Task: estimate the PBE result for LaAlTa2O8 (Cm, No. 8).
Answer: volume 14.9 Å³/atom

Task: estimate the PBEsol result for Ga2AsCl (Pmn2_1, No. 31) (remark: doubtful: the cell's symmetry or starting geometry may have kept it from a lower structure).
Answer: volume 21.0 Å³/atom

Q: What does MACE-MPA-0+D3(BJ) (machine-learned potential) give for zinc-blende gallium(III) arsenide?
A: The volume is 22.8 Å³/atom.
Measurements on GaAs (F-43m) find a volume of 22.59 Å³/atom (diffraction).

Q: What does optB88-vdW give for LaPt5 (P6/mmm, No. 191)?
A: The volume is 19.1 Å³/atom.
In experiments on it, the volume is 18.42 Å³/atom (diffraction).

Q: What does PBEsol give for molybdenum dioxide (Fd-3m, No. 227)?
A: The volume is 11.1 Å³/atom.
When MoO2 (P21/c) is measured, the volume is 10.83 Å³/atom (diffraction).

Q: What does rev-vdW-DF2 give for Pb3SnO4 (Pm)?
A: The volume is 19.2 Å³/atom.

Q: What does PBEsol give for copper antimony disulfide (Pnma, No. 62)?
A: The volume is 20.0 Å³/atom.
As measured, CuSbS2 (Pnma) has a volume of 20.69 Å³/atom (diffraction).

Q: What does PBE give for Al3PAsSb (Imm2, No. 44)?
A: The volume is 24.6 Å³/atom.

Q: What does MACE-MPA-0 (machine-learned potential) give for Lu2TaNbO8 (Immm, No. 71)?
A: The volume is 13.0 Å³/atom.

Q: What does PBEsol give for lithium osmate (R-3c, No. 167)?
A: The volume is 9.7 Å³/atom.

Q: What does PET-MAD-S 1.6 (machine-learned potential) give for InB3N4 (P-43m, No. 215)?
A: The volume is 8.0 Å³/atom.

Q: What does PET-OMAD-S (machine-learned potential) give for niobium subcarbide (Pnma, No. 62)?
A: The volume is 13.8 Å³/atom.

Q: What does MACE-MPA-0 (machine-learned potential) give for barium sulphide (P6_3/mmc, No. 194)?
A: The volume is 34.2 Å³/atom.
In experiments on BaS (Fm-3m), the volume is 32.58 Å³/atom (diffraction).

Task: estimate the PBEsol result for c-boron phosphide.
Answer: volume 11.6 Å³/atom
When it is measured, the volume is 11.68 Å³/atom (diffraction).

Task: estimate the PBE result for NbP (I41md).
Answer: volume 16.0 Å³/atom

Q: What does MACE-MPA-0 (machine-learned potential) give for manganese(II) metaphosphate (P-31m, No. 162)?
A: The volume is 9.6 Å³/atom.
Measurements on MnP2O6 (C2/c) find a volume of 12.59 Å³/atom (diffraction).

Q: What does PBE give for InGa2N3 (Cm, No. 8)?
A: The volume is 13.1 Å³/atom.

Task: estimate the PBEsol result for SnF2 (P41212).
Answer: volume 17.4 Å³/atom
Measurements on SnF2 (P212121) find a volume of 18.11 Å³/atom (diffraction).

Task: estimate the rVV10 result for CdI2-type hafnium disulphide.
Answer: volume 22.7 Å³/atom

Q: What does vdW-DF-cx give for Bi2O2BrCl (Imma, No. 74)?
A: The volume is 19.5 Å³/atom.

Q: What does PET-OMat-S (machine-learned potential) give for VGe2Sb (R3m, No. 160)?
A: The volume is 20.1 Å³/atom.

Task: estimate the PBEsol result for wurtzite AlP (P63mc).
Answer: volume 20.5 Å³/atom

Task: estimate the PBE result for ordered ZnS0.75Se0.25 (Amm2, No. 38).
Answer: volume 21.0 Å³/atom

Q: What does WC give for FeS (Pnma)?
A: The volume is 11.6 Å³/atom.
In experiments on FeS (P-62c), the volume is 15.10 Å³/atom (diffraction).